Task: estimate the SevenNet-l3i5 (machine-learned potential) result for GaNiRuLi (space group No. 216).
Answer: volume 12.6 Å³/atom

Q: What does GGA-PBEsol give for Cr8NbTaHf2 (space group No. 115) ((2+2) SL)?
A: The volume is 13.9 Å³/atom.

Q: What does GGA-PBEsol give for WMoBa2O8 (space group No. 13) ((2+2) SL)?
A: The volume is 16.5 Å³/atom.

Task: estimate the HSE06 result for GaInP2 (space group No. 156) ((3+3) SL).
Answer: volume 23.0 Å³/atom

Task: estimate the HISS result for Ta2SiGe3 (space group No. 38).
Answer: volume 15.4 Å³/atom

Q: What does GGA-PBEsol give for MgCaPN3 (space group No. 8) ((2+2) SL)?
A: The volume is 12.3 Å³/atom.

Task: estimate the MACE-MPA-0 (machine-learned potential) result for paramontroseite vanadium dioxide (space group No. 62) (remark: doubtful: it relaxed to a cell whose proportions differ from the given one's by over 8%).
Answer: volume 11.4 Å³/atom
In experiments on it, the volume is 11.21 Å³/atom (diffraction).

Task: estimate the SG4 result for NiAs-type MgTe (space group P63/mmc).
Answer: volume 25.5 Å³/atom
As measured, MgTe (P63mc) has a volume of 32.42 Å³/atom (diffraction).